Simulation summary

r2SCAN+D3(BJ) run on AlBaSi (P6̄m2, hexagonal), -1% (0001) biaxial strain finished: average volume per atom = 27 Å³ per atom
r2SCAN run on MoNb₃O₆ (R3, rhombohedral), -0.5% (0001) biaxial strain finished: average volume per atom = 11 Å³ per atom
LDA run on InBN₂ (P3̄m1, trigonal) finished: average volume per atom = 13 Å³ per atom
EAM (force field) run on Ni₆PtFe (P4/mmm, tetragonal), +1.5% (001) biaxial strain finished: average volume per atom = 11 Å³ per atom
PET-OMAD-S (machine-learned potential) run on hexagonal-diamond Ge finished: average volume per atom = 23 Å³ per atom [expt.: Ge (Fd-3m): volume = 22.63 Å³/atom (298 K, diffraction)]
PBEsol run on GaMn₃ (Pm, monoclinic), -0.75% (001) biaxial strain finished: average volume per atom = 12 Å³ per atom
PBEsol run on Sc₂NF₂Br (P6̄m2, hexagonal) finished: average volume per atom = 15 Å³ per atom
PBE run on Zn₃Cd₃S₄Se₂ (P3m1, trigonal), -1% (0001) biaxial strain finished: average volume per atom = 24 Å³ per atom